DFT results

Q: What does revTPSS give for Sn2TiNbO6 (P4/mmm)?
A: The density of states within about 0.2 eV of the Fermi level is 0.261 states/eV per atom and the spin polarisation near the Fermi level is 10.02 %.

Q: What does GW (G0W0@PBE) give for monoclinic HfO2 (P21/c)?
A: The calculated band gap is 5.60 eV.
When HfO2 (P21/c) is measured, the band gap is 5.9 eV.